In experiments on unstrained BN (P63/mmc), the volume is 9.04 Å³/atom (diffraction). According to LDA, hexagonal BN ((0001) biaxial strain, ε = +1.5%) has a volume per atom of 8.9 Å3/atom.
According to GGA-PBEsol, Ag2NiSn (P4/nmm, no. 129) ((110) biaxial strain, ε = +2%) has a perpendicular strain ε_⊥ along the (110) normal of -2.275 %.
According to GGA-PBEsol, MgAg2SiS4 (I-4, no. 82) ((001) in-plane biaxial strain of +4.5%, no out-of-plane cell relaxation) has a mean NN distance of 2.326 Å, a min. Mg–1NN distance of 2.515 Å and a largest Mg–ligand distance in the first coordination shell of 2.515 Å.
At the rigid-ion Morse (force field) level, Mg5ZnO6 (C2/m, no. 12) ((001) biaxial strain, ε = -1%) shows a ΔE vs. the undeformed cell of 2.062 meV/atom and an average of the two in-plane principal stresses (tension taken as positive) of -3.571 GPa.
According to GGA-PBE, ScInYN3 (P-3m1) has a calculated band gap of 0.60 eV.
At the PW91 level, hcp Ni (P6_3/mmc, no. 194) (remark: doubtful) shows a ⟨v_F⟩ of 1.932 10⁵ m/s.
According to GGA-PBEsol, Ba2GaSbO6 (P4/mmm, no. 123) has a volume per atom of 13.2 Å3/atom.
According to PET-OMat-S (machine-learned potential), In2GaS3 (Immm) (+0.75% biaxial strain in the (001) plane) has a volume per atom of 22.2 Å3/atom.
At the MS2 level, Pr2O3 (P-3m1, no. 164) (-0.5% [0001] uniaxial strain) shows a largest local spin magnetic moment μ_spin of 1.886 μB.
According to GGA-PBE, PdCo (P-3m1, no. 164) (remark: not the ground state; doubtful: the average over energy may be far from the value at the Fermi level itself, and can even change the other way) has a density of states N(E) averaged over approximately E_F ± 0.4 eV of 1.061 states/eV per atom.
According to PBEsol+SOC, ZrTaSi2 (Pmmm) has a density of states N(E) averaged over approximately E_F ± 0.2 eV of 0.540 states/eV per atom and a ⟨v_F⟩ of 5.458 10⁵ m/s.
At the SevenNet-0 (machine-learned potential) level, Hf2ZrN2 (R3m, no. 160) shows a lowest zone-centre optic mode frequency (negative when imaginary) of 73.13 cm⁻¹.
At the SevenNet-0 (machine-learned potential) level, LaNi2P2 (I4/mmm, no. 139) shows a formation energy from the elements of -1.02 eV atom⁻¹.
At the GGA-PBEsol level, Zn5S4Se (R3m, no. 160) (at 12 GPa) shows a lattice constant a of 3.670 Å, a unit-cell edge length c of 45.22 Å, a calculated density of 5.043 g/cm3, a mean NN distance of 2.240 Å, a min. S–1NN distance of 2.221 Å and a largest S–ligand distance in the first coordination shell of 2.240 Å.
At the GGA-PBE level, RbAu (Pm-3m, no. 221) (in the CsAu lattice) shows an arithmetic mean of the Voigt and Reuss shear moduli of 5.63 GPa, an aggregate Young's modulus Y (VRH) of 13.14 GPa, an elastic constant C11 of 15.44 GPa, an elastic constant C12 of 2.16 GPa and an elastic constant C44 of 5.04 GPa.
According to MACE-MPA-0 (machine-learned potential), In3GaAs4 (Amm2, no. 38) (at 6 GPa) has a volume per atom of 25.8 Å3/atom.
At the optB88-vdW level, Tl2ClI (Amm2, no. 38) ((001) biaxial strain, ε = -2.4%) shows a volume per atom of 35.3 Å3/atom.
According to r²SCAN, W3Ge2Si4 (Fmm2, no. 42) ((010) biaxial strain, ε = +0.8%) has a largest Si–ligand distance in the first coordination shell of 2.731 Å and a perpendicular strain ε_⊥ along the (010) normal of -0.267 %.
At the SCAN level, CdHgZn2S4 (P3m1) shows a calculated smallest direct gap of 0.962 eV.
At the PET-OMat-S (machine-learned potential) level, Ge5Si3 (P3m1, no. 156) ((0001) biaxial strain, ε = +2%) shows a ΔE vs. the undeformed cell of 9.189 meV/atom and an average of the two in-plane principal stresses (tension taken as positive) of 3.135 GPa.
At the PET-OMAD-S (machine-learned potential) level, InGaN2 (P3m1, no. 156) ((11-20) biaxial strain, ε = +1.5%) shows a ΔE vs. the undeformed cell of 5.191 meV/atom and an average of the two in-plane principal stresses (tension taken as positive) of 4.122 GPa.
At the GGA-PBEsol level, Li4AgAlSn2 (C2/m, no. 12) shows a mean distance between the lithium site and the 15 closest atoms of 3.187 Å.
According to LDA, PbZnS2 (Cm, no. 8) ((010) biaxial strain, ε = +1.5%) has a m_e* of 0.20 m_0.
According to MACE-MPA-0 (machine-learned potential), TaNb3N4 (C2/m, no. 12) (remark: without LO-TO splitting) has a highest phonon wavenumber at q = 0 (without LO–TO splitting) of 568 cm⁻¹.